First-principles data

Within r2SCAN-L, Zn4Pd4Ba3 (I-43m) is found to have an electronic density of states near the Fermi level (within about 0.4 eV) of 0.562 states/eV per atom.

a Sn2Sr5(001) slab (C2/c) (4.2 Å slab) was studied in DFT (r2SCAN), where its surface formation energy equals 0.49 J/m².

Within DFT (r2SCAN), Ca3NiMnO6 (R-3c) (remark: not the ground state) is found to have an energy at which optical absorption first reaches 10 per micrometre of 3.308 eV, a reflectance (589 nm) of 17.50 %, an index of refraction at 589 nm of 2.438, an imaginary part of the refractive index at 589 nm of 0.004, an index of refraction at 193 nm of 2.010 and an imaginary part of the refractive index at 193 nm of 0.870.

Within hybrid DFT (HSE06), a Zn2Hg2MgTe5(11-20) slab (R3m) (8.9 Å slab) is found to have a calculated direct band gap of 2.018 eV.

KGdTe2 (R-3m) was studied in DFT-PBEsol, where its calculated electronic band gap equals 0.71 eV.

Within DD-r2SCANH, a substitutional Si impurity at the N site (Si_N) (site 2 of 2) in orthorhombic magnesium germanium nitride (Pna21) (1 of 16 replaced) is found to have a calculated largest energy gap near the Fermi level of 2.323 eV, a calculated energy gap between occupied and unoccupied states of 2.323 eV, a net μ_spin per cell of 1 Bohr magnetons and a largest local magnetic moment (spin contribution) of 0.291 Bohr magnetons. Experimentally, MgGeN2 (Pna21) has a band gap of 4.28 eV (film, optical transmittance).

Within hybrid DFT (HSE06), a neutral Al vacancy in Ga3AlN2As2 (Pm) (32-atom cell, from the pure elements) (remark: doubtful: it includes the strain energy of another functional's geometry) is found to have an energy of formation of 1.61 eV.

The (100) surface of KSnH (Ama2) (7.0 Å film) was studied in hybrid DFT (HSE06), where its calculated direct band gap equals 1.836 eV.

Mo3Ta (P4/nmm) was studied in hybrid DFT (HSE06) (remark: doubtful: it includes the strain energy of another functional's geometry), where its enthalpy of formation equals -0.16 eV atom⁻¹.

Within DFT (r2SCAN), SnHfMg2O6 (R3) is found to have an a-axis lattice constant of 5.249 Å and a c lattice constant of 14.15 Å.

Within DFT-PBEsol, RhRuZrHf (F-43m) is found to have an electronic density of states near the Fermi level (within about 0.4 eV) of 0.756 states/eV per atom.

A neutral Pt-on-Ga antisite (Pt_Ga) in GaPt2Mg4Si (P-6m2) (supercell size: 32 atoms) was studied in hybrid DFT (HSE06) (remark: doubtful), where its electronic density of states near the Fermi level (within about 0.4 eV) equals 0.224 states/eV per atom.

Within DFT (r2SCAN), a neutral N vacancy in MgY3N (Pm-3m) (40-atom cell) is found to have a mean outward relaxation of the nearest neighbours around the defect of 0.097 Å and a maximum host-atom displacement Δr_max of 0.097 Å.

a PtCaGe(001) slab (P21/c) (13.9 Å slab) was studied in optB86b-vdW (remark: doubtful: it includes the strain energy of another functional's geometry), where its surface formation energy equals 1.45 J/m².

A substitutional Pt impurity at the Ti site (Pt_Ti) in NiAs-type titanium monoselenide (P63/mmc) (1 of 18 replaced) was studied in r2SCAN+SOC (remark: doubtful: it includes the strain energy of another functional's geometry), where its substitution energy E_sub equals 2.59 eV.

Within DFT-PBEsol, a substitutional Se impurity at the In site (Se_In) in WZ indium arsenide (1 of 18 replaced) (remark: doubtful: the moment doesn't fit the electron count, so bands are partly filled on this k-mesh) is found to have a net μ_spin per cell of 0.749 Bohr magnetons and a largest local magnetic moment (spin contribution) of 0.168 Bohr magnetons.

Within hybrid DFT (HSE06), a GaNi2La2(100) slab (Cmmm) (7.9 Å slab) is found to have a work function of 2.81 eV.

CrAsSe (P213) was studied in DFT-PBEsol, where its calculated largest energy gap near the Fermi level equals 0.706 eV and its calculated energy gap between occupied and unoccupied states equals 0.706 eV.

Within GAM, Ba2LuBiO6 (Fm-3m) is found to have a calculated largest energy gap near the Fermi level of 1.944 eV and a calculated energy gap between occupied and unoccupied states of 1.944 eV.

Within MS2, Ge3Te4 (C2/m) is found to have an electronic density of states near the Fermi level (within about 0.4 eV) of 0.436 states/eV per atom.

A two-dimensional crystal of rhenium ditelluride (P-1) (1L) was studied in HSE12, where its CBM depth below vacuum equals 3.47 eV.

Within AM05+U, gamma-nickel orthosilicate is found to have a calculated largest energy gap near the Fermi level of 3.166 eV and a calculated energy gap between occupied and unoccupied states of 3.166 eV.

A substitutional Ge impurity at the Nb site (Ge_Nb) in scandium niobate (Pnc2) (1 of 8 replaced) was studied in vdW-DF-cx (remark: doubtful: it includes the strain energy of another functional's geometry), where its substitution energy E_sub equals 6.05 eV.

Within optB88-vdW, TlWOBr4 (P-1) is found to have an electronic density of states near the Fermi level (within about 0.4 eV) of 0.582 states/eV per atom.